HSE06+D3 run on C6H4N2O in P21/c finished: cell parameter a = 7.996 Å, unit-cell edge length b = 5.903 Å, lattice constant c = 11.48 Å, density = 1.473 g/cc, average nearest-neighbor distance = 1.148 Å, angle between the a and c axes of the conventional cell = 88.82 deg [measured: a = 7.874, b = 6.058, c = 11.628 Å (single crystal, 295 K, single-crystal X-ray diffraction, on the paper's own axes)]
SevenNet-0+D3(BJ) (machine-learned potential) run on Al3PAs2 in I-4m2 finished: lowest zone-center optical phonon frequency (negative if imaginary) = 98.77 1/cm